r2SCAN run on trigonal Ta2NbC3 [P-3m1, no. 164] finished: atomic volume = 11.2 Å³ per atom
LDA run on orthorhombic BaPbPI [Pmm2, no. 25], under 2 GPa finished: atomic volume = 40.9 Å³ per atom
rigid-ion Morse (force field) run on Zr4GeO10 [Immm] finished: atomic volume = 10.6 Å³ per atom
PBE run on tetragonal TaMo3 [P4/mmm, no. 123] finished: atomic volume = 16.4 Å³ per atom
MACE-MPA-0+D3(BJ) (machine-learned potential) run on rhombohedral BiSbS3 [R3m, no. 160], +3% uniaxial strain parallel to [1-100] finished: atomic volume = 24.9 Å³ per atom
PET-OMAD-S (machine-learned potential) run on AgNiAsCl [R3m], at 10 GPa finished: atomic volume = 15.5 Å³ per atom
PET-OMat-S (machine-learned potential) run on trigonal Sc2CS [P3m1, no. 156], under biaxial strain of -0.75% in the (0001) plane finished: atomic volume = 20.0 Å³ per atom
PBEsol run on WC-type TaN, under biaxial strain of +2.4% in the (0001) plane finished: atomic volume = 11.1 Å³ per atom [experiment: unstrained TaN (P-6m2): volume = 10.78 Å³/atom (diffraction)]